When NbSc2N3 [P-3m1] is calculated with r²SCAN, the E_f is -1.9 eV per atom.
We ran r²SCAN on Y2Os3B5 [C2] and found that its E_f is -0.6 eV per atom.
We ran vdW-DF-cx on Bi2Sr2S5 [P-3m1] and found that its E_f is -1.2 eV per atom.
When magnesium iodate (Mg(IO3)2) [P2_1] is calculated with r2SCAN+U, the E_f is -1.1 eV per atom.
When Pt2GdO4 [I4_1/a] is calculated with r²SCAN, the E_f is -1.8 eV per atom.
We ran HSE06 on Rb2TeS4 [P2_1/c] and found that its E_f is -0.6 eV per atom.
When BiTe [P-3m1] is calculated with r2SCAN+rVV10, the E_f is -0.2 eV per atom. Experimentally, BiTe (P-3m1) has a formation enthalpy of -34 kJ/mol (298 K, EMF of concentration cells).
We ran r2SCAN+rVV10 on AlGaMgSe4 [I-4] and found that its E_f is -1.0 eV per atom.
We ran r²SCAN on RhNi3Sm4 [Pmm2] and found that its E_f is -0.5 eV per atom.
We ran r²SCAN on ZrSi2 [Cmcm] and found that its E_f is -0.7 eV per atom. When ZrSi2 (Cmcm) is measured, the formation enthalpy is -159 kJ/mol (C49, 298 K).
When IrHfGe [Pnma] is calculated with r²SCAN, the E_f is -0.9 eV per atom.
We ran r²SCAN on Fe4NbHf [F-43m] and found that its E_f is -0.1 eV per atom.
When sodium dimolybdate (Na2Mo2O7) [Cmce] is calculated with HSE06, the E_f is -2.0 eV per atom. Measurements on Na2Mo2O7 (Cmce) find a formation enthalpy of -2361 kJ/mol (orthorhombic, 298 K).
When ordered Mg0.8Cd0.2Se [R3m] is calculated with r²SCAN, the E_f is -1.3 eV per atom.
We ran r²SCAN on CdY4S2 [Cmcm] and found that its E_f is -1.4 eV per atom.
When Sc5Ge3 [P6_3/mcm] is calculated with r²SCAN, the E_f is -0.9 eV per atom.
When Li2P2S6 [C2/m] is calculated with r2SCAN+rVV10, the E_f is -0.7 eV per atom.
When Hf3ZnO [Cmcm] is calculated with r²SCAN, the E_f is -1.2 eV per atom.
We ran r²SCAN on Sc5N4 [I4/m] and found that its E_f is -1.9 eV per atom.
When NaBa6 [P-1] is calculated with r²SCAN, the E_f is 0.0 eV per atom.
We ran r²SCAN on Zn17Yb2 [R-3m] and found that its E_f is -0.2 eV per atom.
We ran r²SCAN on Al6RhGd2Si4 [R-3m] and found that its E_f is -0.5 eV per atom.
We ran optB86b-vdW on Ba2AuBi [Fm-3m] and found that its E_f is -0.9 eV per atom.
We ran r²SCAN on Ta4HfBa3O15 [Pc] and found that its E_f is -3.4 eV per atom.
We ran r2SCAN+rVV10 on CsAg3Te2 [C2/m] and found that its E_f is -0.5 eV per atom.
We ran r²SCAN on AgSbTe [Pnma] and found that its E_f is -0.1 eV per atom.
We ran OFR2 on Ag4Ga [I4/m] and found that its E_f is 0.0 eV per atom.
When Y4Ga2O [Cmce] (no spin) is calculated with r²SCAN, the E_f is -1.3 eV per atom.
We ran r2SCAN+U on SrCu3Ti4O12 [Im-3] and found that its E_f is -2.6 eV per atom.
When CuSr2O2Cl [R-3m] is calculated with r2SCAN+U+rVV10, the E_f is -2.4 eV per atom.
We ran r2SCAN+rVV10 on In5KS8 [Cm] and found that its E_f is -0.9 eV per atom.
When BaRb2O2 [P2_1/c] is calculated with r2SCAN+rVV10, the E_f is -1.8 eV per atom.